With r²SCAN+rVV10, we obtain for orthorhombic PbBaS2 (Amm2) a minimum directional electron effective mass of 0.20 m₀, a heaviest principal electron mass of 3.03 m₀, a CB to CB+1 separation ΔE at the CBM k-point of 0.62 eV, a minimum interband spacing to the next-higher band over near-edge electron states of 0.28 eV, an energy separation between the CBM and the opposite-spin conduction band edge of 0.00 eV and a hole effective mass in the lightest direction of 0.38 m₀.
Calculations on tetragonal Be2CdHgSe4 (I-4) with r²SCAN+rVV10 yield a magnetic moment per atom of 0.00 μ_B/atom.
Calculations on the (103) surface of LiBiCuSbS4 (Pmn21) with r²SCAN+D4 yield a surface energy of 0.44 J/m2.
Calculations on ZrTi2C3 (P-3m1) with r2SCAN yield a magnetic moment per atom of 0.00 μ_B/atom.
With r2SCAN, we obtain for tetragonal PdOsRe3Ti5 (P4mm) a formation energy per atom of -0.59 eV/atom.
Calculations on rhombohedral AgPtRe (R-3m) with r2SCAN yield an atomic volume of 15.6 Å³ per atom.
Calculations on tetragonal Al2HgGeAs4 (I-42m) with r²SCAN+rVV10 yield a magnetic moment per atom of 0.00 μ_B/atom.
With r2SCAN, we obtain for Sc15CmO24 (R-3) a calculated band gap of 2.87 eV.
Calculations on a (120) slab of orthorhombic Co3NbTa2Si3 (Pnma) (no spin) with r2SCAN yield a surface energy of 2.98 J/m2.
Calculations on orthorhombic CuBS2 (Pna21) with r2SCAN yield a calculated band gap of 2.08 eV. Experiment gives CuBS2 (I-42d) a band gap of 3.61 eV (powder, UV-Vis diffuse reflectance).
With r2SCAN, we obtain for BaCoAl4 (Pmma) a magnetic moment per atom of 0.00 μ_B/atom.
With r2SCAN, we obtain for trigonal NbTi2BC2O (P-3m1) a bulk elastic modulus of 131 GPa.
Calculations on a neutral Ag-site vacancy in tetragonal HgAgBa4GeSb (P4/mmm) with r2SCAN yield a change in total supercell magnetisation on introducing a vacancy of 0.00 μ_B.
With r2SCAN, we obtain for monoclinic GaZn2Sr2LiN4 (P21) a shear modulus μ of 81 GPa and a modulus of elasticity of 194 GPa.
Calculations on cubic In3ZnPd3Rh (Fd-3m) with r²SCAN+rVV10 yield a bulk elastic modulus of 155 GPa.
With r2SCAN, we obtain for orthorhombic Rb2GeBr4 (Pnma) a formation energy with respect to competing phases of 16 meV/atom.
Calculations on Pt2HfIn (Fm-3m) with PBEsol yield a formation energy per atom of -0.81 eV/atom.
Calculations on the (001) surface of PdCu47Ge6 (P1) with r2SCAN yield a surface energy of 0.64 J/m2.
With HSE06, we obtain for tetragonal Cd2Cu6Na4As4S13 (I-42m) a calculated band gap of 2.34 eV.
With HSE06+D3, we obtain for tetragonal Cu3AsO4 (I-42m) a calculated band gap of 0.56 eV.
With r2SCAN, we obtain for SrCu2Ga (R-3m) an atomic volume of 20.7 Å³ per atom. As measured, SrCu2Ga (R-3m) has a volume of 20.96 Å³/atom (diffraction).
Calculations on a (101) slab of tetragonal Bi2Ru8Zr5Sc (P4/mmm) with r²SCAN+rVV10 yield a surface energy of 1.94 J/m2.
With r²SCAN+rVV10, we obtain for K2CaSnF6 (Pc) a formation energy per atom of -3.17 eV/atom.
With r2SCAN, we obtain for hexagonal GeRu3Te2 (P63/mmc) (remark: the magnetic order is undecided) a magnetic moment per atom of 0.00 μ_B/atom.